First-principles data

According to r²SCAN, the (10-10) facet of hexagonal Hf2BiS in P63/mmc has an E_surf of 0.88 J m⁻². At the Boltzmann equation in r2SCAN+U level, orthorhombic RhIr2V3O12 in Imm2 (temperature: 300, grain: 50) shows a mean relative phonon linewidth at 300 K (BTE, r2SCAN+U) of 0.73 %. At the r²SCAN level, trigonal Rh6Sn5Bi in P31m shows an E_form of -0.42 eV atom⁻¹. At the r²SCAN level, monoclinic Sr3AuSn3 in C2/m shows a crystallographic density Dx of 6.21 g/cm^3, an energy above the convex hull of competing phases of 12 meV/atom, a cohesive energy (E_coh) of 3.45 eV atom⁻¹ and an electronic DOS g(EF) of 0.28 per eV per atom. According to Boltzmann equation in r2SCAN, Zn2SnSiAs4 in I-4 has a fractional contribution of intermode tunnelling to κph at T = 300 K from the phonon Boltzmann equation in r2SCAN of 0.60 %, a lattice thermal conductivity anisotropy ratio κ_max/κ_min at 300 K (BTE, r2SCAN) of 1.03, a lattice contribution to the thermal conductivity along the least conducting axis at 300 K, calculated by solving the BTE with the r²SCAN functional of 14.60 W/m·K, a mean phonon Γ/ω (r2SCAN, 300 K) of 0.6 % and an orientation-averaged phonon thermal conductivity at 300 K from r²SCAN Boltzmann transport calculations of 14.94 W/m·K. At the HSE level, Cs2WO2F4 in C2/c shows a theoretical minimum vertical gap between the valence and conduction bands of 5.86 eV and a theoretical band gap including spin-orbit coupling of 5.72 eV. According to r2SCAN+rVV10, the (010) facet of orthorhombic NaBeB4 in Cmcm has an electron work function of 2.49 eV. At the the Bethe-Salpeter equation (on r2SCAN's bands) level, rhombohedral Na4CoGa3O8 in R-3m shows a BSE binding energy of the lowest singlet exciton of 2.740 eV and an E(S1) − E(T1) of 732.4 meV. At the HSE level, Be2GeSiN4 in Pc shows a total magnetic moment per atom of 0.00 Bohr magnetons per atom. At the phonons at Γ and the response to a field (r2SCAN) level, alpha-MgH2 (temperature: 300, bands: hse06, carriers: electrons, doping: 19) shows a static dielectric constant εs (AMSET input) of 9.3 and an effective phonon energy for polar optical scattering of 125 meV. According to r²SCAN, TlPbZrTaO6 in R3m has a crystallographic density Dx of 9.23 g/cm^3, an energy above the convex hull of competing phases of 46 meV/atom and a cohesive energy (E_coh) of 6.13 eV atom⁻¹. At the r2SCAN+rVV10 level, monoclinic CuCdGe3As5 in Cc shows a total magnetic moment per atom of 0.00 Bohr magnetons per atom. According to r²SCAN, BaAl4SnTe8 in C2 has a total magnetic moment per atom of 0.00 Bohr magnetons per atom. At the r²SCAN level, the (11-20) surface of IrO3 in P6322 shows an electron work function of 6.92 eV. According to phonons alone in r2SCAN, at 300 K, Mg6Pd3Sn in Cmmm has a r2SCAN electron mean free path at 300 K of 15.3 nm. According to r²SCAN, the (210) surface of La2BeSiO6 in Fm-3m (remark: may be polar) has an E_surf of 1.65 J m⁻². At the r2SCAN+rVV10 level, tetragonal CuHgCdInS4 in I-4 shows a theoretical Eg of 0.24 eV. At the QSGW with the vertex level, InSiSe3 in R-3 shows a QP energy gap at the vertex-corrected QSGW level of 2.01 eV and a vertex-corrected QSGW direct band gap of 2.43 eV. At the Boltzmann equation in PET-OMat, on a structure that the potential relaxed and DFT didn't level, monoclinic Ni8CSe3O12F8 in Pm (temperature: 300) shows an off-diagonal fraction κOD/κL at 300 K (phonon Boltzmann transport, MLFF) of 10.28 %, a fraction of the scattering of heat-carrying phonons arising from four-phonon (4ph) processes at 300 K in a Boltzmann transport calculation with a machine learning interatomic potential (MLIP) of 4.6 %, a thermal-conductivity-weighted median phonon mean free path at 300 K from the BTE with a machine-learning interatomic potential of 33.7 nm, a lattice thermal conductivity κa at 300 K (Boltzmann transport, ML potential) of 4.49 W/m·K, a b-axis lattice thermal conductivity at 300 K (machine-learned interatomic potential, phonon BTE) of 3.80 W/m·K and a lattice contribution to the c-axis thermal conductivity at 300 K from Boltzmann transport theory with a machine learning potential (MLP) of 4.19 W/m·K. At the r²SCAN level, the (30-31) facet of hexagonal V3MoN4 in P-6m2 shows an E_surf of 2.93 J m⁻². Experimentally, PtAl2 (Fm-3m) has a volume of 17.20 Å³/atom (diffraction). According to r²SCAN, CaF2-type PtAl2 has a mean atomic volume of 17.1 Å3/atom. At the r²SCAN level, TaMo3 in Fm-3m shows a theoretical Eg of 0.00 eV. At the r2SCAN+rVV10, with independent particles level, cubic VW7 in Im-3m shows an extinction coefficient κ of the film at a wavelength of 248 nm of 3.39 and a film refractive index at 248 nm of 3.40. According to GGA-PBEsol, the (10-1) facet of monoclinic CaMnAlF7 in P2/m has an E_surf of 0.52 J m⁻².